Ga2SnS (I-42d, No. 122) | r2SCAN+SOC | calculated energy band gap: 0.44 eV
dolomite (CaMgC2O6), uniaxially strained by +1.5% along [0001] | PET-OMAD-S (machine-learned potential) | energy relative to the unstrained structure: 0.604 meV atom⁻¹ | uniaxial stress σ (positive in tension): 1.186 GPa
ordered Hf0.75Zr0.25S1.25Te0.75 (P3m1, No. 156) | HSE06+D3(BJ) | density of states N(E) averaged over approximately E_F ± 0.4 eV: 0.141 states/eV per atom
Pb6CdSTe6 (R3m, No. 160), +0.75% equibiaxial strain in (0001) | PBEsol | cell volume per atom: 31.4 Å^3/atom
BaSr2AlO (P4/mmm, No. 123) | HSE06 | calculated energy band gap: 0.00 eV
Cd4HgS4Se (R3m) | Stillinger-Weber (force field) | bulk modulus B: 60 GPa
B1 scandium monosulphide, uniaxially strained by +3.6% along [110] | r2SCAN-L | cell volume per atom: 17.8 Å^3/atom [lab value: unstrained ScS (Fm-3m): volume 17.23 Å³/atom (diffraction)]
Ir4PdPt3 (I4/mmm, No. 139) | HSE06 | calculated energy band gap: 0.00 eV
Zr3C2N (P-3m1, No. 164) | r2SCAN | a-axis length: 3.304 angstrom | cell length c: 8.096 angstrom | crystallographic density D_x: 6.761 g/cc | avg. NN distance r_NN: 2.316 angstrom
Ba2SrSeO6 (Fm-3m, No. 225) | TASK | calculated min. direct gap: 4.060 eV
hexagonal Mn3Ge, -1.2% equibiaxial strain in (11-20) | r2SCAN | density of states N(E) averaged over approximately E_F ± 0.2 eV: 0.678 states/eV per atom | spin polarization near E_F: -17.69 % | largest atomic spin magnetic moment: 3.490 μB | energy relative to the unstrained structure: 1.995 meV atom⁻¹ | mean in-plane stress σ_∥ (positive = tensile): -1.787 GPa [lab value: unstrained Mn3Ge (D0_19, P63/mmc): ordered moment 2.4 μB (for Mn, 77 K, composition Mn3.4Ge)]
Ba2TaSnO6 (P4/mmm), +1.5% uniaxial strain along [110] | PBEsol (remark: without LO-TO splitting) | top zone-centre optical mode: 661 cm^-1
CdHg5Se2Te4 (Cm), at 3 GPa | r2SCAN | cell volume per atom: 31.4 Å^3/atom
KCuCl2 (I-42d, No. 122), -1.5% equibiaxial strain in (001) | r2SCAN | a-axis length: 7.009 angstrom | cell length c: 7.776 angstrom | crystallographic density D_x: 3.017 g/cc | avg. NN distance r_NN: 2.509 angstrom | distance from chlorine to the closest atom in its first coordination shell: 2.320 angstrom | maximum first-shell bond length around chlorine: 2.320 angstrom
In3SbSe2 (Fmmm, No. 69) | PET-OMAD-S (machine-learned potential) | cell volume per atom: 25.4 Å^3/atom
CaNi2InZn2 (P-3m1, No. 164), cell parameters taken from CaNi2AgZn2 | HSE06 | density of states N(E) averaged over approximately E_F ± 0.2 eV: 0.302 states/eV per atom